Task: estimate the PBE+D3(BJ) result for In3Sb2P (space group I-4m2, tetragonal).
Answer: V/N 31.7 Å3/atom

Task: estimate the PET-OMAD-S (machine-learned potential) result for MoGeSi (space group I4mm, tetragonal).
Answer: V/N 14.0 Å3/atom

Q: What does MACE-MPA-0 (machine-learned potential) give for InScO3 (space group R-3, rhombohedral)?
A: The V/N is 12.6 Å3/atom.

Experiment gives WN (P-6m2) a volume of 10.23 Å³/atom (diffraction).
Task: estimate the PBE result for delta-WN (space group P-6m2).
Answer: V/N 10.3 Å3/atom

In experiments on P3N5 (Imm2), the volume is 9.25 Å³/atom (diffraction).
Task: estimate the r2SCAN result for gamma-P3N5.
Answer: V/N 9.3 Å3/atom

Q: What does PET-MAD-S 1.6 (machine-learned potential) give for ordered K2Se1.5S1.5 (space group P1, triclinic)?
A: The V/N is 29.7 Å3/atom.

Task: estimate the SevenNet-0 (machine-learned potential) result for Cd4SeS3 (space group P-43m).
Answer: V/N 27.2 Å3/atom

Task: estimate the r²SCAN+rVV10 result for PtNi3Y4Sb4 (space group P-43m, cubic).
Answer: V/N 21.6 Å3/atom